Calculated properties

* magnesium scandium tantalum oxide Mg$_{2}$ScTaO$_{6}$ in Pmm2: DFT (PBEsol) calculated band gap 2.57 eV
* Pt$_{2}$Ru$_{2}$GeSi$_{3}$ in Pm, -1.5% biaxial strain parallel to (001): DFT (PBE) average volume per atom 14.5 A^3/atom
* lead tin sulfide Pb$_{3}$Sn$_{2}$S$_{5}$ in C2/m, [100], [010] shear strain component = +3.38%: HSE06 hybrid DFT calculated smallest valence-to-conduction band gap at the same k-point 0.352 eV
* yttrium ruthenium silicide YRu$_{3}$Si$_{2}$ in P6/mmm, -1% biaxial strain parallel to (11$\bar{2}$0): DFT (PBEsol) out-of-plane strain normal to (11$\bar{2}$0) 0.973 %
* Ga$_{6}$Se$_{5}$S in Cm: HSE06@PBE calculated band gap 1.66 eV
* CoNiAl$_{2}$ intermetallic in P2/m, under biaxial strain of +1.5% in the (010) plane, other dimensions fixed: DFT (PBE) magnetic moment 0.22 μB per atom
* gadolinium europium vanadium carbide GdEu$_{2}$VC$_{7}$ in Cmcm: PBE+U largest single-site spin moment (m$_{max}$) 6.890 Bohr magnetons
* BiSbNi$_{2}$O$_{6}$ in R3: PBE+U largest single-site spin moment (m$_{max}$) 1.780 Bohr magnetons
* RbAlO$_{2}$ (rubidium aluminate) in Fd$\bar{3}$m: HSE06@PBE calculated smallest valence-to-conduction band gap at the same k-point 5.108 eV
* tantalum tin telluride Ta$_{3}$SnTe$_{6}$ in P6$_{3}$/mcm: DFT (PBEsol) theoretical density 8.365 g cm⁻³, mean nearest-neighbor separation 2.807 Å, length of lattice vector a 6.372 Å, cell parameter along the c axis 16.11 Å, average of the 3 shortest interatomic distances from the Te site 2.781 Å
* Nb$_{4}$CN$_{3}$ in Amm2, chemically ordered, Amm2: DFT-LDA calculated band gap 0.00 eV
* Ti$_{2}$SiGe in Pmmm: DFT (PBEsol) (remark: doubtful) electronic density of states at the Fermi level N(E$_{F}$) 0.525 states/eV per atom
* InBP$_{2}$ in P$\bar{4}$m2: PET-MAD-S 1.6 (machine-learned potential) average volume per atom 17.8 A^3/atom
* Re$_{3}$Ga intermetallic in Cmcm: SCAN (remark: doubtful: it includes the strain energy of another functional's geometry) ΔE$_{f}$ 0.08 eV atom⁻¹
* α-tin selenide in Pnma, under biaxial strain of +2.4% in the (100) plane, other dimensions fixed: GLLB-SC hole effective mass (harmonic mean over directions) 0.344 m₀; vs observed: unstrained SnSe (orthorhombic Pnma (layered, black-phosphorus-like)): hole mass 0.2 m_e (Shubnikov-de Haas oscillations)
* Al$_{4}$PN$_{3}$ in Cm: r2SCAN meta-GGA theoretical density 2.990 g cm⁻³, mean nearest-neighbor separation 1.956 Å, length of lattice vector a 12.06 Å, b-axis length 3.289 Å, cell parameter along the c axis 5.700 Å, lattice angle β of the conventional cell 117.3 °